crystal & symmetry & system & method & calculated electronic band gap [eV] & measured \\
\hline
LiAg3Cl4 & P-43m & -1% biaxial strain in the (001) plane & PBE & 1.9 & - \\
KLaZr2O6 & Amm2, #38 & - & HSE06@PBE & 5.2 & - \\
ThO2 & Pnma & - & PBEsol & 3.4 & ThO2 (fluorite (cubic), Fm-3m): band gap = 5.4 eV (single crystal, spectroscopic ellipsometry) \\
TaNbCN & R3m, #160 & +1.5% (11-20) biaxial strain & LDA & 0.0 & - \\
TiWO5 & I4mm, #107 & - & vdW-DF-cx & 0.7 & - \\
PtCoSi2 & Pmc21, #26 & uniaxially strained by -2.4% along [100] & LDA & 0.0 & - \\
Ba3SrTaNbSe9 & P3m1, #156 & - & PBEsol & 0.0 & - \\
selenium disulphide & C2, #5 & P1 site ordering, fraction of unlike pairs = 33% & PBE+D3(BJ) & 1.4 & - \\